In5GaAs3Sb3 (Pmm2), under uniaxial strain of +3.6% in the [100] direction / N12 / volume 30.8 Å³ per atom
In2Cu2NiRhZr2 (P-4m2) / GGA-PBEsol / volume 16.0 Å³ per atom
In5ReLa (P4/mmm) / TM / volume 24.0 Å³ per atom
PtCr3 (Pm-3m) / GGA-PBEsol / density of states within about 0.2 eV of the Fermi level 1.195 states/eV per atom / mean Fermi velocity 3.896 10⁵ m/s
CdI2-type silicon disulfide (P-3m1), at 8 gigapascals / LDA / mean electron effective mass 0.30 electron masses
lead telluride (PbTe) (P63/mmc), starting from the NiAs-type structure / PET-MAD-S 1.6 (machine-learned potential) / elastic constant C44 33.24 GPa / Poisson's ratio (Hill average) 0.281 / longitudinal speed of sound in a polycrystal 2.888 km/s / transverse speed of sound in a polycrystal 1.594 km/s / elastic Debye temperature 161.0 K [lab value: PbTe (Fm-3m): Poisson's ratio = 0.256 (isotropic average of measured elastic constants), transverse speed of sound = 1559 m/s, or 1.559 km/s; PbTe (cubic, Fm-3m): Debye temperature = 125 K (single crystal); PbTe (rock-salt, Fm-3m): longitudinal speed of sound = 2910 m/s (ultrasonic)]
SnHfS2Te2 (P-3m1), +1% (0001) biaxial strain / LDA / density of states within about 0.2 eV of the Fermi level 0.197 states/eV per atom
GaPdRhTi (F-43m) / OFR2 / formation energy -0.72 eV per atom
ZrTi5VN7 (R3m) / r2SCAN-L / density of states within about 0.4 eV of the Fermi level 0.473 states/eV per atom
ordered In0.6Ga0.4As (C2) / SevenNet-l3i5 (machine-learned potential) / volume 27.2 Å³ per atom
ordered BeZnS0.5Te1.5 (R3m) / r2SCAN+D4 (remark: doubtful: it includes the strain energy of another functional's geometry) / formation energy -0.61 eV per atom
Au2U (Cmmm), +2% (001) biaxial strain / SevenNet-l3i5 (machine-learned potential) / volume 21.0 Å³ per atom [lab value: unstrained Au2U (P-3m1): volume = 20.30 Å³/atom (diffraction)]
Pb2CdSnSe2S2 (Pm), +0.8% biaxial strain in the (100) plane / MACE-MPA-0 (machine-learned potential) / volume 26.6 Å³ per atom
CoFe3 (Cmmm) / SCAN / net magnetic moment 2.39 μB per atom [lab value: Fe0.75Co0.25 (alloy, Im-3m): saturation moment per atom = 2.45 μB (magnetization)]
Nb2TiCrN4 (Imma) / GGA-PBEsol / formation energy -1.21 eV per atom
IrYGe2 (Cmcm), at 9 gigapascals / GGA-PBEsol / volume 17.8 Å³ per atom